According to DFT-r2SCAN, the (221) surface of B2 YRh (Pm-3m) has a surface energy per unit area of 1.52 J m⁻².
According to DFT-r2SCAN, the (110) surface of Hf5TaGe4 (P4/m) has a surface energy per unit area of 2.03 J m⁻².
According to DFT-r2SCAN, La2SbO2 (I4/mmm) has a calculated energy gap of 0.00 eV. Experiment gives La2SbO2 (anti-ThCr2Si2 type tetragonal, I4/mmm) a band gap of 0.17 eV (film, optical absorption).
According to DFT-r2SCAN, the Hf3Ge (310) surface (P42/n) has a workfunction of 3.57 eV.
At the DFT-r2SCAN level, Ba3Cd9In2 (Immm) shows a magnetization M of 0.00 μ_B/atom.
At the DFT-HSE06 level, MnZrO3 (R3c) shows a magnetization M of 0.00 μ_B/atom.
According to optB86b-vdW, La4Te2I3 (P-3m1) has a magnetization M of 0.00 μ_B/atom.
At the r²SCAN+rVV10 level, the KAu2Bi4 (310) surface (P42/mnm) shows a surface energy per unit area of 0.49 J m⁻².